Calculated properties

Sr2CaH6 (P-62m)
functional: r2SCAN
volume: 13.6 A^3/atom

B2 O6 Po1 Sr1 (R-3, No. 148)
functional: r²SCAN+rVV10
volume: 13.0 A^3/atom

AuCu3-type YPt₃
functional: PBE
volume: 17.5 A^3/atom
lab value: volume 16.84 Å³/atom (diffraction)

sodium orthonitrate (P2₁, No. 4)
functional: r2SCAN
volume: 11.0 A^3/atom

potassium tetrachloroborate (I-42m, No. 121)
functional: r²SCAN+rVV10
volume: 26.1 A^3/atom

Tc1 Y2 (I4/mcm, No. 140)
functional: PBE
volume: 24.9 A^3/atom

Sr2Cu2O5 (Pmmm)
functional: r2SCAN
volume: 12.4 A^3/atom

ThInPo (P4/nmm)
functional: r2SCAN
volume: 31.3 A^3/atom

Ca3 Li4 O5 (R-3m, No. 166)
functional: r2SCAN
volume: 11.0 A^3/atom

PbTiO4 (P21/c)
functional: r2SCAN
volume: 12.1 A^3/atom

Ba1 Be3 O4 (P-62c, No. 190)
functional: r2SCAN
volume: 10.8 A^3/atom

SnMo6Se8 (R-3)
functional: r²SCAN+rVV10
volume: 20.9 A^3/atom

S3 Sc1 Zr1 (P3m1, No. 156)
functional: r2SCAN
volume: 21.7 A^3/atom

I1 In1 O6 Zn1 (P312, No. 149)
functional: r²SCAN+rVV10
volume: 11.5 A^3/atom

Ga1 Pt2 Sb1 Zr2 (Pmc2₁, No. 26)
functional: r2SCAN
volume: 18.8 A^3/atom

LiLa2Rh3 (R-3m)
functional: r2SCAN
volume: 18.5 A^3/atom

Ga1 La2 O6 Y1 (R-3, No. 148)
functional: r2SCAN
volume: 13.6 A^3/atom

zircon-type lutetium orthophosphate
functional: r2SCAN
volume: 11.5 A^3/atom
lab value: volume 11.45 Å³/atom (diffraction)

Be1 Pt2 (Fm-3m, No. 225)
functional: PBE
volume: 13.9 A^3/atom

Ba2 H1 Ir1 (P3m1, No. 156)
functional: r2SCAN
volume: 32.7 A^3/atom

chalcopyrite cadmium silicon arsenide
functional: r²SCAN+rVV10
volume: 23.7 A^3/atom

Bi1 Cl6 Tl1 (C2/m, No. 12)
functional: optB86b-vdW
volume: 29.1 A^3/atom

F6 Ga1 Rh1 (R-3, No. 148)
functional: HSE06
volume: 12.1 A^3/atom

Ge4 Sc1 Th1 (Amm2, No. 38)
functional: r2SCAN
volume: 21.0 A^3/atom